DFT-PBE gives a (010) film of CoCuSi2 (about 11 Å thick (on the ordered crystal's own axes), with Li for the outermost Cu) a DOS near E_F (about ±0.2 eV) of 0.410 states/eV per atom.
DFT-r2SCAN predicts that Mo3Nb2 [No. 12] has a DOS near E_F (about ±0.2 eV) of 0.524 states/eV per atom.
PW91 gives the (110) face of CuAgCo [No. 107] (9.2 Å thin film) a DOS near E_F (about ±0.2 eV) of 0.903 states/eV per atom, a DOS spin polarization near E_F of -71.24 % and a maximum atom-resolved spin moment of 1.816 μB.
PBE+D3(BJ) predicts that NbSe2 [P63/mmc] has a DOS near E_F (about ±0.2 eV) of 0.859 states/eV per atom.
DFT (LDA) predicts that the (100) face of Z phase (CrNbN) (7.5 Å thin film) (remark: doubtful: the cells may be in different spin or electronic states, so their differences needn't come from the stated change) has a DOS near E_F (about ±0.2 eV) of 0.701 states/eV per atom.
DFT-PBEsol gives a slab cut parallel to the (100) plane of AlMnGe (around 8 angstroms thick, outermost manganese swapped out for chromium) a DOS near E_F (about ±0.2 eV) of 0.545 states/eV per atom, a DOS spin polarization near E_F of -3.03 % and a maximum atom-resolved spin moment of 2.237 μB.
PW91 predicts that the (100) face of Ni2CaAs2 [No. 139] (8.2 Å thin film) has a DOS near E_F (about ±0.2 eV) of 0.602 states/eV per atom.
DFT-PBE gives the (100) face of Ag2Pd [No. 12] (4.2 Å thin film) a DOS near E_F (about ±0.2 eV) of 0.429 states/eV per atom.
vdW-DF gives the (100) face of Cu2SrSb2 [No. 129] (11.5 Å thin film) a DOS near E_F (about ±0.2 eV) of 0.324 states/eV per atom.
DFT-r2SCAN gives an ultrathin sheet of TiSSe [No. 156] (3 ML) a DOS near E_F (about ±0.2 eV) of 0.178 states/eV per atom.
DFT-PBEsol predicts that the (110) surface of Cu [Fm-3m] (18.9 Å film) has a DOS near E_F (about ±0.2 eV) of 0.294 states/eV per atom.
DFT-r2SCAN predicts that Te [Pm-3m] has a DOS near E_F (about ±0.2 eV) of 0.513 states/eV per atom and an avg. Fermi velocity v_F of 16.72 10⁵ m/s.
optB88-vdW gives fluorite-type CoSi2 [Fm-3m] a DOS near E_F (about ±0.2 eV) of 0.337 states/eV per atom and an avg. Fermi velocity v_F of 7.638 10⁵ m/s.
DFT-PBEsol predicts that the (001) face of HfP [No. 225] (10.5 Å thin film) has a DOS near E_F (about ±0.2 eV) of 0.582 states/eV per atom.
DFT (LDA) gives Bi2MnCa [No. 129] (remark: not the ground state) a DOS near E_F (about ±0.2 eV) of 0.686 states/eV per atom, a DOS spin polarization near E_F of -23.05 % and a maximum atom-resolved spin moment of 4.208 μB. Experiment gives it an ordered moment of 3.73 μB (for Mn, at 10 K, by neutron diffraction, on a powder).
DFT-r2SCAN predicts that the (0001) surface of Cu3Ga [P63/mmc] (4.3 Å film) (remark: doubtful) has a DOS near E_F (about ±0.2 eV) of 0.262 states/eV per atom.
DFT-PBE gives the (100) face of PtIrO4 [No. 65] (12.9 Å thin film) a DOS near E_F (about ±0.2 eV) of 0.746 states/eV per atom.
DFT-PBEsol predicts that the (11-20) surface of AlWRu [P3m1] (4.2 Å film) has a DOS near E_F (about ±0.2 eV) of 0.967 states/eV per atom.
DFT-PBEsol gives the (11-20) face of TaVC2 [No. 166] (6.2 Å thin film) a DOS near E_F (about ±0.2 eV) of 0.582 states/eV per atom.
DFT-PBEsol predicts that the (100) surface of ThCu2Si2 [I4/mmm] (4.1 Å film) (remark: doubtful) has a DOS near E_F (about ±0.2 eV) of 0.661 states/eV per atom.
PBE+D3(BJ) predicts that a slab cut parallel to the (100) plane of SiO2 (around 8 angstroms thick, outermost oxygen swapped out for selenium) has a DOS near E_F (about ±0.2 eV) of 0.085 states/eV per atom.
DFT-PBE predicts that the (100) face of ordered W0.5Mo0.5Si2 [No. 12] (15.8 Å thin film) has a DOS near E_F (about ±0.2 eV) of 0.310 states/eV per atom.
DFT-PBEsol predicts that the (11-20) face of hexagonal close-packed Ti (10.3 Å thin film) (remark: doubtful) has a DOS near E_F (about ±0.2 eV) of 1.153 states/eV per atom.
DFT (LDA) predicts that an ultrathin sheet of SnTiS4 [No. 12] (layer count 1) has a DOS near E_F (about ±0.2 eV) of 0.158 states/eV per atom.